First-principles data

* Ga2AuNaTe4 (space group P1): r2SCAN+rVV10 density 5.87 g/cm^3, cohesive energy 3.06 eV/atom
* Ta2AlO6 (100) (space group P42/mnm): r2SCAN surface energy 1.23 J/m²
* V3Sc2Na3O12 (space group Ia-3d): r2SCAN cell volume per atom 12.4 Å³/atom
* ScInO3 (space group R3c), (11-20) surface: r2SCAN surface energy 1.56 J/m²
* ThNd7B48 (space group P4/mmm): r2SCAN (remark: 4f moments left out) net magnetization 0.00 μ_B/atom
* ZnCdMgAs2 (space group I41/acd): r2SCAN+rVV10 net magnetization 0.00 μ_B/atom
* ZrLu2S5 (space group Pnma): vdW-DF-cx density 6.53 g/cm^3, formation energy with respect to competing phases -13 meV per atom
* Y2NF3 (space group P-4m2): r2SCAN modulus of rigidity 56 GPa, Young modulus 146 GPa
* half-Heusler PbPtZr: r2SCAN cell volume per atom 22.5 Å³/atom
* ZnK2GeS4 (space group I-42m): HSE06 computed minimum vertical gap between the valence and conduction bands 4.03 eV, density 3.00 g/cm^3, formation energy with respect to competing phases 40 meV per atom
* In2BeS4 (space group Pnma): r2SCAN computed E_g 1.66 eV
* MgF2 (space group Pa-3): r2SCAN r2SCAN-BTE phonon thermal conductivity at 300 K, maximised over all directions 9.76 W/mK
* ZrTeSe2 (space group P21/m), temperature: 300: Boltzmann equation in r2SCAN+rVV10 average phonon linewidth-to-frequency ratio at 300 K from the Boltzmann transport equation with r2SCAN 1.70 %, ratio of coherence conductivity κ_c to total lattice thermal conductivity κ_L at 300 K (BTE with the r2SCAN functional) 2.00 %
* Cu3PS4 (space group Pmn21): r2SCAN+rVV10 with the gap of HSE06, with independent particles Im(ñ) of the film at 193 nm 1.13, index of refraction of the film at 193 nm 2.50
* Au3RbS2 (space group P-3m1): r2SCAN density 7.27 g/cm^3, formation energy with respect to competing phases -11 meV per atom, cohesive energy 3.35 eV/atom
* Li2MgCrRe2B6P12 (space group Cm), (001) surface, no spin: r2SCAN (remark: may be polar) surface energy 1.70 J/m²
* V3Cu7Li2Te12 (001) (space group Cmm2): r2SCAN surface energy 0.06 J/m²
* Ta2ZrMg5N8 (space group Cm): HSE06 computed minimum vertical gap between the valence and conduction bands 4.21 eV
* CaGeO3 (space group I41/a): HSE06 cell volume per atom 12.2 Å³/atom [expt.: CaGeO3 (Pnma): volume 10.32 Å³/atom (diffraction)]
* TiSc4N4 (space group I4/m): r2SCAN cell volume per atom 12.3 Å³/atom
* HfBaS3 (100) (space group Pnma): r2SCAN+rVV10 surface energy 0.79 J/m²
* ordered PbZr0.5Ti0.5O3 (space group Amm2): r2SCAN electronic part of the relative permittivity at the r²SCAN level 5.79 [expt.: PbZr0.5Ti0.5O3 (perovskite, P4mm): electronic permittivity 5.64 (film, spectroscopic ellipsometry)]
* SnRh5Si2 (space group I4/mcm): PBEsol E_form -0.61 eV/atom
* SbNOF6 (space group I213): r2SCAN+rVV10 net magnetization 0.00 μ_B/atom
* Mo2O6·H2O (space group Cm): r2SCAN modulus of rigidity 28 GPa, Young modulus 70 GPa
* Ta3CuO8 (space group Ibam): r2SCANh optical dielectric constant 5.48, lowest zone-centre optical mode frequency 54 cm-1, wavenumber of the highest vibrational mode at the Brillouin zone center with TO–LO splitting 873 cm-1
* HgNiO2 (space group R-3m), temperature: 300: r2SCAN+U (remark: without scattering by spins) phonon thermal conductivity κ_ph in the direction where it is highest, from the Boltzmann equation with r2SCAN+U at 300 K 29.53 W/mK, orientation-averaged κ_ph at 300 K with all elements monoisotopic (Boltzmann transport, r2SCAN with a Hubbard U correction) 21.87 W/mK, lattice thermal conductivity along the a axis at 300 K from the Boltzmann transport equation with r2SCAN+U 17.27 W/mK, b-axis lattice thermal conductivity κ_l at T = 300 K from Boltzmann transport theory at the r²SCAN+U level 17.27 W/mK, κ_L along c at 300 K (r2SCAN+U, phonon BTE) 29.53 W/mK
* Sc2RuGe (space group F-43m): HSE06 net magnetization 0.00 μ_B/atom
* IrReW6 (space group Pm-3): time-dependent r2SCAN main peak position of the TDDFT energy-loss function 26.5 eV
* ordered Hg0.5Cd0.5AsP (001) (space group P41): r2SCAN surface energy 0.44 J/m²
* HgCaO2 (space group R-3m): r2SCAN0 optical dielectric constant 3.54, lowest zone-centre optical mode frequency 124 cm-1, wavenumber of the highest vibrational mode at the Brillouin zone center with TO–LO splitting 770 cm-1
* Pd3ZnO7 (space group R-3): PBE0 net magnetization 0.00 μ_B/atom